First-principles data

Hf₂CSn MAX phase, In substituting for Sn (InSn), substitution level 1/8 / LDA / density of states within about 0.4 eV of the Fermi level 0.348 states/eV per atom
RuFeS₄ in P2/m, monoclinic, neutral Fe antisite on the Ru site (FeRu), +1.5% biaxial strain in the (010) plane of the ordered structure, 24-atom supercell, referenced to the pure elements / PET-OMat-S (machine-learned potential) / formation energy 0.01 eV
W3MoS4Se4 in Cm, Cl substituting for Se (site 4 of 4), 25% Cl / vdW-DF-cx / calculated widest gap near the Fermi level 0.268 eV / calculated gap between filled and empty levels 0.000 eV
GeHfO₄ in P2₁/m, monoclinic / MACE-MPA-0 (machine-learned potential) / formation energy -2.68 eV/atom
Hf₅CN₄ in I4/m, tetragonal / GGA-PBEsol / density of states within about 0.4 eV of the Fermi level 0.270 states/eV per atom
ThO₂ in I4/mmm, tetragonal, F substituting for O (FO), biaxial ε∥ = -2% on (001), doping level 1/16 / GGA-PBEsol / lattice constant a 3.854 Å / lattice constant c 5.656 Å / mean distance from the doped site to its 4 nearest neighbours 2.459 Å / change in volume per atom 0.464 %
Hf2ZrSe4S2, sheet / HSE06@PBE / calculated band gap 1.40 eV
MoP in P-6m2, (11-20) surface, 9.6 Å film / GGA-PBEsol / mean distance to the nearest neighbour 2.403 Å / distance between the film's outermost nuclei 8.279 Å / shortest distance between two atoms 2.356 Å
Zn₂In₂S₅ in P6₃mc, hexagonal, two-dimensional structure, thickness 1 layer / PET-OMAD-S+D3(BJ) (machine-learned potential) / formation energy -0.62 eV/atom
Cu2InGaO4 in P-3m1, (10-10) surface, 13.6 Å film / GGA-PBEsol / mean distance to the nearest neighbour 1.889 Å / distance between the film's outermost nuclei 13.22 Å / shortest distance between two atoms 1.818 Å
TaPbSe₂ in P-6m2, hexagonal / SevenNet-0 (machine-learned potential) / volume 24.9 Å³/atom; vs experimental value: volume 23.96 Å³/atom (diffraction)
LaNi₂Ge₂ (100) in I4/mmm, tetragonal, 6.2 Å thick film / r²SCAN / surface energy 1.41 J/m2
ordered Sn₀.₂₅Si₀.₂₅Ge₀.₅ in P-4m2, tetragonal, As substituting for Ge (AsGe), substitution level 1/16 / GGA-PBEsol / substitution energy 0.33 eV
ordered Ba₀.₅Sr₀.₅FCl in Imma, orthorhombic / GGA-PBE / formation energy -3.27 eV/atom
Sn2GeSi in C2/m / RPBE+D3 / calculated band gap 0.00 eV
WTaTe₄ in P-6m2, hexagonal, Bi substituting for Ta (BiTa), substitution level 1/4 / LDA / density of states within about 0.4 eV of the Fermi level 0.371 states/eV per atom